Pb₂GeSi₇ in R3m, No. 160 / r²SCAN (remark: doubtful; metallic, and in good metals electrons carry most of the heat; the lattice part leaves out scattering by electrons, so may be too high) / lattice thermal conductivity along the c axis at 300 K 11.35 W/(m K)
Cu₂HgSiS₄ in I4̄2m, No. 121 / PBEsol (remark: doubtful) / lattice thermal conductivity along the c axis at 300 K 1.521 W/(m K)
CuGa₂AsSe₂ in I4̄m2, No. 119 / PBEsol (remark: doubtful) / lattice thermal conductivity along the c axis at 300 K 8.467 W/(m K)
delafossite copper gallium oxide / r²SCAN (remark: doubtful) / lattice thermal conductivity along the c axis at 300 K 48.28 W/(m K)
Cd4STe3 in R3m / r²SCAN (remark: doubtful) / lattice thermal conductivity along the c axis at 300 K 3.186 W/(m K)
Cd3Hg2S5 in R3m / PBEsol (remark: doubtful: two programs disagree under PBEsol) / lattice thermal conductivity along the c axis at 300 K 1.327 W/(m K)
MgZn₄O₅ in R3m, No. 160 / r²SCAN (remark: doubtful) / lattice thermal conductivity along the c axis at 300 K 24.11 W/(m K)
GeSi₂ in I4₁/amd, No. 141, uniaxial strain ∥ [100]: -1% / PBEsol (remark: doubtful: two programs disagree under PBEsol) / lattice thermal conductivity along the c axis at 300 K 43.12 W/(m K)
InGaAl₂Sb₄ in P4̄m2, No. 115 / r²SCAN (remark: doubtful) / lattice thermal conductivity along the c axis at 300 K 15.84 W/(m K)
AgCuHgSiS4 in I-4 / PBEsol (remark: doubtful) / lattice thermal conductivity along the c axis at 300 K 0.796 W/(m K)
AlBN2 in R3m / r²SCAN (remark: doubtful) / lattice thermal conductivity along the c axis at 300 K 34.35 W/(m K)
Ge₃Si in P3̄m1, No. 164 / r²SCAN (remark: doubtful: two programs disagree under PBEsol) / lattice thermal conductivity along the c axis at 300 K 33.00 W/(m K)
2H-tin disulfide in P3̄m1, No. 164 / r2SCAN+D3(BJ) (remark: doubtful: two programs disagree under rev-vdW-DF2) / lattice thermal conductivity along the c axis at 300 K 2.325 W/(m K) [measured: SnS2 (P-3m1): thermal conductivity 3.45 W/(m K) (nanostructure, 16 nm, in the basal plane, 295 K, microfabricated thermoelectric measurement platform)]
InGa₄AlP₆ in P3m1, No. 156 / r²SCAN (remark: doubtful) / lattice thermal conductivity along the c axis at 300 K 25.86 W/(m K)
BSe (boron monoselenide) in R3̄m, No. 166, biaxial ε_∥ = +1.6%, (0001) plane / r2SCAN+D3(BJ) (remark: doubtful: two programs disagree under rev-vdW-DF2) / lattice thermal conductivity along the c axis at 300 K 3.249 W/(m K)
HgZnSe₂ in P6₃mc, No. 186 / PBEsol (remark: doubtful) / lattice thermal conductivity along the c axis at 300 K 1.227 W/(m K)
PdO₂ (palladium dioxide) in P6₃mc, No. 186, biaxial ε_∥ = +1.5%, (0001) plane / r2SCAN+D3(BJ) (remark: doubtful: two programs disagree under rev-vdW-DF2) / lattice thermal conductivity along the c axis at 300 K 4.590 W/(m K)
GaAlAs₂ in P3m1, No. 156, biaxial ε_∥ = +1.5%, (0001) plane / r²SCAN (remark: doubtful: two programs disagree under PBEsol) / lattice thermal conductivity along the c axis at 300 K 34.09 W/(m K) [measured: unstrained Al0.5Ga0.5As (alloy, F-43m): thermal conductivity 11 W/(m K) (alloy)]
InGa₂AlO₆ in R3̄, No. 148, at 10 GPa / PBEsol (remark: doubtful) / lattice thermal conductivity along the c axis at 300 K 7.853 W/(m K)
2H-molybdenum ditelluride, uniaxial strain ∥ [0001]: +2% / rVV10 (remark: doubtful) / lattice thermal conductivity along the c axis at 300 K 1.527 W/(m K) [measured: unstrained MoTe2 (P63/mmc): thermal conductivity 2.5 W/(m K) (single crystal, along c, 300 K, TDTR)]
ScTaO₄ (scandium tantalate) in I4̄m2, No. 119 / PBEsol (remark: doubtful: two programs disagree under PBEsol) / lattice thermal conductivity along the c axis at 300 K 4.242 W/(m K)
Cu₂GaAlS₄ in I4̄2m, No. 121 / PBEsol (remark: doubtful) / lattice thermal conductivity along the c axis at 300 K 10.73 W/(m K)
HgZnTe₂ in R3m, No. 160 / r²SCAN (remark: doubtful) / lattice thermal conductivity along the c axis at 300 K 1.494 W/(m K)
In6PAs5 in P-4m2 / r²SCAN (remark: doubtful: two programs disagree under PBEsol) / lattice thermal conductivity along the c axis at 300 K 18.71 W/(m K)